copper germanate in P-62m was studied in r2SCAN+U+rVV10, where its maximum local magnetic moment equals 0.73 Bohr magnetons, its saturation magnetization equals 0.00 T and its energy change from FM to the most stable non-FM ordering equals -14 meV per magnetic atom. Dy2O3 in Pnma was studied in HSE06 (remark: 4f levels left out), where its computed bandgap energy equals 4.16 eV. As measured, Dy2O3 (Ia-3) has a band gap of 4.9 eV (optical edge). Within r2SCAN+U, iron orthoniobate in Pmma is found to have an atomic volume of 12.5 Å³ per atom. Experiment gives FeNbO4 (P2/c) a volume of 10.82 Å³/atom (diffraction). Within r2SCAN+rVV10, CdBe4Te5 in I-4m2 is found to have a modulus of rigidity of 32 GPa and a Young's modulus of 81 GPa. LiSr2TiN3 in P4/nmm was studied in r2SCAN, where its enthalpy of formation equals -1.11 eV per atom. Within r2SCAN+rVV10, NaLi2Ga2O3(BO3) in Cmc2_1 is found to have an enthalpy of formation of -2.29 eV per atom. The (010) facet of InGa2AlO6 in Pna2_1 was studied in band alignment in G0W0 (on r2SCAN's bands), where its IP (G0W0) equals 9.77 eV and its electron affinity χ of the lowest-energy surface from G_0W_0 equals 4.83 eV. Within r2SCAN, Ta2W2Co2PbSn in Pmm2 (remark: the magnetic order is undecided) is found to have a total magnetic moment per atom of 0.00 Bohr magnetons per atom. Within r2SCAN, Zr2SiAs3 in P-4m2 is found to have a modulus of rigidity of 58 GPa and a Young's modulus of 150 GPa. Within r2SCAN, RbHfAsS in P2_1/c is found to have a modulus of rigidity of 34 GPa and a Young's modulus of 83 GPa. The (001) facet of Mn2Ir3Ga in P4/mmm (slab: large) was studied in learned potential, on a structure that it relaxed and DFT didn't, where its ΔE_H* (MLFF energy and relaxation, not DFT-relaxed) equals -0.48 eV. Within r2SCAN, the dilute limit of Cu doping in Ti3P-type Ta3Si is found to have a solution enthalpy ΔH_sol of copper of 0.32 eV, a solution energy of Cu referenced to its chemical potential at saturation of 0.60 eV, a ΔV per Cu atom of -0.4 Å^3 and an excess of the dissolution enthalpy at saturation over its element-referenced value of 0.28 eV. Y2SiO4Te in Pbcm was studied in r2SCAN, where its modulus of rigidity equals 59 GPa and its Young's modulus equals 151 GPa. Th5Ge3 in P6_3/mcm was studied in r2SCAN, where its incompressibility equals 84 GPa. Within r2SCAN, the (010) facet of Ti8Nb3SbO26 in P1 is found to have an energy change upon NH3 adsorption on a metal or metalloid ion of -1.96 eV. PbHf2O5 in P2_1/c was studied in r2SCAN, where its modulus of rigidity equals 44 GPa and its Young's modulus equals 107 GPa. The (0001) facet of HfP2S6 in R3 was studied in HSE06, as a correction to r2SCAN+rVV10, where its ionization energy of the lowest-energy surface (HSE06) equals 7.05 eV and its E_vac − EC (HSE06) equals 4.26 eV. Within r2SCAN, C49 hafnium disilicide in Cmcm is found to have an atomic volume of 16.2 Å³ per atom. In the lab, it shows a volume of 16.23 Å³/atom (diffraction). AlWO5 in C2/c was studied in r2SCAN+U, where its enthalpy of formation equals -2.26 eV per atom. Cu7BeGe in Cm was studied in r2SCAN, where its enthalpy of formation equals 0.02 eV per atom. Within r2SCAN, FeNi2Zn in I4/mmm is found to have an enthalpy of formation of -0.16 eV per atom. Sm5NiBi2 in Pbam was studied in r2SCAN (remark: 4f levels left out), where its computed bandgap energy equals 0.00 eV. Within PBEsol, the (211) facet of zirconium diantimonide in I4/mcm is found to have a surface energy of 1.15 J/m². Within r2SCAN, Zr7MoN8 in Fm-3m is found to have a modulus of rigidity of 161 GPa and a Young's modulus of 402 GPa. Mg3TeSe2 in Immm was studied in r2SCAN+rVV10, where its density equals 4.47 g/cm^3, its E_hull (compound itself excluded from the hull) equals 42 meV atom⁻¹ and its cohesive energy per atom equals 3.51 eV per atom. Within r2SCAN, K3Pt4Sn4 in I-43m is found to have an atomic volume of 25.5 Å³ per atom. Within r2SCAN, MnGaO3 in C2/m is found to have a modulus of rigidity of 62 GPa and a Young's modulus of 160 GPa. Within r2SCAN, ZrPtGa2 in Cmcm is found to have an enthalpy of formation of -0.86 eV per atom. Mg3Mo6As2Se6 in R-3 was studied in r2SCAN, where its density equals 6.14 g/cm^3 and its cohesive energy per atom equals 4.18 eV per atom. Within r2SCAN, Zr3Au2N2 in P63/mmc is found to have a density of 10.57 g/cm^3, a cohesive energy per atom of 6.02 eV per atom and an electronic density of states at the Fermi level N(EF) of 0.40 per eV per atom. Cs3C14 in P-3m1 was studied in r2SCAN+rVV10, where its atomic volume equals 16.0 Å³ per atom. Within r2SCAN, ZrTc in Pm-3m is found to have a total magnetic moment per atom of 0.00 Bohr magnetons per atom.